Computed values

Crystal & Space group & Case & experiment & Functional & Atomic volume [Å^3/atom] \\
\hline
CsCuBr3 & I4/mmm & - & CsCuBr3 (C2221): volume = 30.98 Å³/atom (diffraction) & GGA-PBEsol & 29.1 \\
BaO$_3$Sr$_3$ & Imm2 & biaxially strained by -0.5% in the (001) plane & - & MACE-MPA-0 (machine-learned potential) & 28.9 \\
CdO & F-43m & - & CdO (Fm-3m): volume = 12.94 Å³/atom (diffraction) & SevenNet-l3i5 (machine-learned potential) & 17.1 \\
As$_3$Ga$_5$NP & Imm2 & - & - & MACE-MPA-0 (machine-learned potential) & 20.3 \\
ClOSb & P4/nmm & - & ClOSb (P21/c): volume = 22.66 Å³/atom (diffraction) & GAM & 19.7 \\
BCdCl$_2$CsO$_3$Zn & R3 & at p = 1.5 GPa & - & GGA-PBEsol & 23.0 \\
CoPd$_5$ & Cmmm & at p = 5 GPa & - & r²SCAN & 14.1 \\
chalcopyrite AgInTe$_2$ & - & at p = 3 GPa & AgInTe2 (I-42d) at ambient pressure: volume = 33.02 Å³/atom (diffraction) & GGA-PBEsol & 31.1 \\
BeCdSnO4 & P-42c & - & - & HSE & 13.5 \\
BaCaOSb$_2$Sr$_2$ & I4mm & - & - & GGA-PBEsol & 30.2 \\
ordered Cd$_{0.5}$Zn$_{0.5}$O & I4$_1$/amd & at p = 10 GPa & - & r²SCAN & 11.0 \\
Bi$_2$MgSn & I$\bar{4}$2d & at p = 3 GPa & - & PET-OMAD-S (machine-learned potential) & 34.5 \\
Zr2Co2Ni & Immm & +1.6% biaxial strain in the (001) plane & - & EAM (force field) & 15.3 \\
Au$_3$Hf$_5$ & P4/mmm & - & - & BEEF-vdW & 20.5 \\
ordered GaI$_{0.5}$Br$_{0.5}$ & C2/m & - & - & r2SCAN+D3(BJ) & 34.3 \\
Cd$_2$F$_5$K & Immm & - & - & PET-MAD-S 1.6 (machine-learned potential) & 14.5 \\